{"compound": "MnSnNi₆", "space_group": "Fm3̄m", "method": "PET-OMat-S (machine-learned potential)", "formation energy from the elements [eV atom⁻¹]": -0.1}
{"compound": "Al4P2AsSb", "space_group": "P3m1", "system": "(11-20) surface, 6.0 Å film", "method": "r²SCAN", "valence band maximum below the vacuum level [eV]": 5.4}
{"compound": "K2FeGeTe4", "space_group": "I-42m", "system": "Cr substituting for Fe, 1 in 4", "method": "PBEsol", "computed highest occupied to lowest unoccupied eigenvalue gap [eV]": 0.082}
{"compound": "Au₅Zn₄Al", "space_group": "P4/mmm", "system": "nickel-on-zinc substitution (next to 1 Al, 8 Au and 5 Zn), site fraction 1/16", "method": "PBEsol", "substitution energy [eV]": 0.1}
{"compound": "Y4InSe3", "space_group": "I4/mmm", "system": "neutral In vacancy, 32-atom cell, from the pure elements", "method": "PBEsol", "ΔEf [eV]": 1.6}
{"compound": "Tl₂Cu₂ZrS₄(010) surface", "space_group": "C2/m", "system": "3.7 Å slab", "method": "PBEsol", "valence band maximum below the vacuum level [eV]": 5.2}
{"compound": "NbVFe₂", "space_group": "P4/mmm", "system": "neutral vacant niobium site, 32-atom supercell, referenced to the pure elements", "method": "SevenNet-l3i5 (machine-learned potential)", "remark": "doubtful: it relaxed to a cell whose proportions differ from the given one's by over 8%", "ΔEf [eV]": 2.0}
{"compound": "In₂VO₅", "space_group": "Cmcm", "method": "r²SCAN", "cell volume per atom [A^3/atom]": 13, "measured": "In2VO5 (Pnma): volume = 11.62 Å³/atom (diffraction)"}
{"compound": "MgYIr4", "space_group": "F-43m", "system": "neutral Mg-on-Ir antisite, 24-atom cell, from the pure elements", "method": "HSE06", "remark": "doubtful: it includes the strain energy of another functional's geometry", "ΔEf [eV]": -0.2}
{"compound": "Sc₂NiIn₂Sn₄(110) surface", "space_group": "Cmmm", "system": "12.4 Å slab", "method": "PET-OMat-S (machine-learned potential)", "surface energy per unit area [J/m²]": 0.8}
{"compound": "FeIr₄Zn", "space_group": "P4/mmm", "method": "PBEsol", "remark": "not the ground state", "elastic constant C13 [GPa]": 181.1, "elastic constant C33 [GPa]": 348.4, "elastic constant C44 [GPa]": 144.0, "maximum site-projected spin moment [μB]": 2.177, "νH": 0.274, "polycrystalline longitudinal elastic wave velocity vl [km s⁻¹]": 4.967}
{"compound": "wolframite-type ScNbO₄", "system": "vanadium-on-scandium substitution, site fraction 1/4", "method": "revPBE0", "computed width of the largest electronic gap close to EF [eV]": 3.919, "computed highest occupied to lowest unoccupied eigenvalue gap [eV]": 3.919, "net spin magnetisation per cell [μB]": 2, "maximum site-projected spin moment [μB]": 1.852, "measured": "ScNbO4 (P2/c): optical gap = 4.8 eV (from a fit with excitons, not a Tauc plot, at room temperature, by diffuse reflectance, on a powder)"}
{"compound": "Mg₅Y", "system": "(101)-oriented film, thickness ≈ 13 Å, indexed as {301} in the underlying tetragonal cell, Ca substituted for the outermost Mg", "method": "PBEsol", "computed E_gap [eV]": 0.0}
{"compound": "Ge₄S₂SeTe", "space_group": "R3m", "method": "HSEsol", "computed smallest direct gap [eV]": 0.880, "mh* (harmonic average over directions) [m₀]": 0.401}
{"compound": "Sc₃FeC₄", "space_group": "Immm", "method": "PBEsol+DMFT", "maximum long-time d-shell magnetic moment in the paramagnetic phase [μB]": 0.493, "maximum equal-time d-shell moment [μB]": 1.792, "ratio of the quasiparticle effective mass to the band mass": 1.409}
{"compound": "Sr₅Pb₃F", "space_group": "Fmmm", "system": "phosphorus-on-fluorine substitution, site fraction 1/4", "method": "r²SCAN", "remark": "doubtful: a label or description may not fit the structure that was computed", "D(E) averaged from about 0.4 eV below to about 0.4 eV above EF [states/eV per atom]": 0.516}
{"compound": "Sr4Pt2Cu6PbAs7", "space_group": "Cm", "system": "far pair", "method": "r2SCAN+rVV10", "D(E) averaged from about 0.4 eV below to about 0.4 eV above EF [states/eV per atom]": 0.352}
{"compound": "Ge2STe", "space_group": "Cc", "system": "neutral S vacancy, 32-atom cell, from the pure elements", "method": "HSE06", "remark": "doubtful: it includes the strain energy of another functional's geometry", "ΔEf [eV]": 1.6}
{"compound": "Mg₁₀LaPd₂", "space_group": "P1̄", "system": "neutral vacant magnesium site (8-fold site), 26-atom supercell, referenced to the pure elements", "method": "PBEsol", "remark": "doubtful: it relaxed to a cell whose proportions differ from the given one's by over 8%", "ΔEf [eV]": 0.7}
{"compound": "La₂CuGa₄Al₃", "space_group": "P4̄m2", "method": "HISS", "remark": "doubtful: the average over energy may be far from the value at the Fermi level itself, and can even change the other way", "D(E) averaged from about 0.4 eV below to about 0.4 eV above EF [states/eV per atom]": 0.217}
{"compound": "La₄H₁₁F", "space_group": "Cm", "method": "HSE06+BSE", "remark": "doubtful", "lowest direct exciton binding energy [eV]": 0.344, "n(589 nm) with excitonic effects": 2.654}
{"compound": "MgNi2Al", "space_group": "P4/mmm", "method": "HSEsol", "D(E) averaged from about 0.2 eV below to about 0.2 eV above EF [states/eV per atom]": 0.396, "Fermi velocity averaged over the Fermi surface [10⁵ m/s]": 6.546}
{"compound": "Cd3Hg2SeTe4", "space_group": "R3m", "system": "Cl substituting for Te (next to 1 Cd and 3 Hg), 1 in 16", "method": "r²SCAN", "substitution energy [eV]": -0.2}
{"compound": "BaOsCoO₆(112̄0) surface", "space_group": "P312", "system": "10.2 Å slab", "method": "r2SCAN+rVV10", "remark": "doubtful: it includes the strain energy of another functional's geometry", "surface energy per unit area [J/m²]": 0.8}
{"compound": "SrTaIr", "space_group": "P4/nmm", "method": "HSE06", "computed E_gap [eV]": 0.0}
{"compound": "Al₂VO₅(001) surface", "space_group": "Cmcm", "system": "14.3 Å slab", "method": "r²SCAN", "average distance from each atom to its closest neighbor [Å]": 1.802, "slab thickness between the outermost nuclei [Å]": 12.64, "shortest interatomic contact [Å]": 1.672}
{"compound": "Ga₂Al₃P₅", "space_group": "R3m", "system": "silicon-on-gallium substitution (site 1 of 2), x_Si = 25%", "method": "AM05", "remark": "doubtful", "computed width of the largest electronic gap close to EF [eV]": 0.263}
{"compound": "Pd", "space_group": "R-3m", "system": "(0001) surface, 13.6 Å film", "method": "r²SCAN", "average distance from each atom to its closest neighbor [Å]": 2.749, "slab thickness between the outermost nuclei [Å]": 11.42, "shortest interatomic contact [Å]": 2.749}
{"compound": "LaNiSi₂", "space_group": "R3̄m", "method": "HSE06", "remark": "doubtful: it includes the strain energy of another functional's geometry", "formation energy from the elements [eV atom⁻¹]": -0.8}
{"compound": "Pd₃AgCu₃AuIn₄", "space_group": "P3m1", "method": "AM05", "remark": "doubtful: it includes the strain energy of another functional's geometry", "energy relative to the composition-weighted average of Pd₃AgCu₄In₄ and Pd₃AgAu₄In₄ in their P3m1 forms [meV per atom]": -2.343}
{"compound": "SnZn₂Sb₂(100) surface", "space_group": "I4cm", "system": "4.2 Å slab", "method": "BLYP", "remark": "doubtful", "WF [eV]": 3.9}
{"compound": "Zr₂VCo₃", "space_group": "R3̄m", "method": "PBEsol", "formation energy from the elements [eV atom⁻¹]": -0.4}